SrCuSb (P63/mmc): theory against experiment

Longitudinal speed of sound. Calculations give 4.147 km/s with GGA-PBEsol, 4.3 km/s with r²SCAN+rVV10, 4.232 km/s with r²SCAN and 3.941 km/s with PET-OMat-S (machine-learned potential). In the lab it is 4.24 km/s (at room temperature, by ultrasonic pulses, on a polycrystal).

Mean speed of sound. Calculations give 2.88 km/s with r²SCAN+rVV10. Measurements give 2.8 km/s (polycrystal, 99% dense, 295 K, sing-around ultrasonics).

Transverse speed of sound. Calculations give 2.55 km/s with r²SCAN, 2.469 km/s with GGA-PBEsol, 2.6 km/s with r²SCAN+rVV10 and 2.345 km/s with PET-OMat-S (machine-learned potential). Experiment gives 2.5 km/s (polycrystal, 295 K, ultrasonic pulse).